Calculated properties

| Crystal | Space group | Case | Method | Result | experimental value |
|---|---|---|---|---|---|
| Heusler LiAg2In | - | - | phonons alone in PBEsol, at 300 K | 300 K mean free path of conduction electrons 13.7 nm | - |
| BeZrF6 | No. 225 | - | HSE | calculated E_g (direct) 8.74 eV | - |
| HgBi4P2 | No. 12 | - | r2SCAN+rVV10 | E_f 0.11 eV/atom | - |
| Cu2ZrCl6 | No. 148 | - | r2SCAN+rVV10 | average volume per atom 22.6 Å³/atom | - |
| CoSb2O6 | No. 162 | - | r2SCAN+U | average volume per atom 11.6 Å³/atom | CoSb2O6 (P42/mnm): volume = 11.14 Å³/atom (diffraction) |
| Na4InBr5 | No. 87 | - | HSE | calculated E_g (direct) 3.25 eV | - |
| RhBe2 | No. 139 | - | GGA-PBE | E_f -0.51 eV/atom | - |
| RhNbO4 | No. 109 | gap: G0W0 | the Bethe-Salpeter equation (on r2SCAN's bands) | Bethe-Salpeter binding energy E_b of the first singlet exciton 0.251 eV; offset above S_1 of the lowest singlet exciton that is not optically dark 143 meV; E(S_1) − E(T_1) 192.8 meV | - |
| La2NBrCl2 | No. 15 | - | r²SCAN | E_f -2.42 eV/atom | - |
| CsTi2Bi2N | No. 123 | - | GGA-PBEsol | ρ_ph(300 K) along the most conductive axis 110.96 μΩ-cm; ratio of the largest to the smallest principal resistivity 3.95; phonon-limited electrical resistivity at 77 K from the Ziman formula 28.01 μΩ-cm; temperature coefficient of resistivity (TCR) due to electron-phonon scattering at room temperature 0.36 % per K; electron momentum relaxation time at room temperature (Drude model) 8.6 fs; unscreened plasma energy ħω_p calculated with the PBEsol functional 1.96 eV | - |
| Cs2LiVO4 | No. 31 | - | r²SCAN | D_calc 4.37 g/cm3; E_hull (compound itself excluded from the hull) 35 meV atom⁻¹; cohesive energy 4.79 eV/atom | - |
| RbAuF6 | No. 148 | temperature: 300 | Boltzmann equation in PET-MAD, on a structure that the potential relaxed and DFT didn't | direction-averaged lattice thermal conductivity at room temperature from the phonon BTE with a machine-learning interatomic potential 0.84 W/(m K); κ_L along the highest-κ_L direction (BTE, MLIP, 300 K) 0.97 W/(m K); lowest directional lattice thermal conductivity at room temperature from the Boltzmann transport equation with a machine-learning interatomic potential 0.78 W/(m K); anisotropy factor κ_lat(max)/κ_lat(min) at room temperature from the BTE with MLIP force constants 1.25; isotopically pure mean κ_L at room temperature (MLIP, BTE) 0.84 W/(m K); relative weight of the Wigner coherence term in κ_lat at room temperature (BTE with an ML interatomic potential) 14 % | - |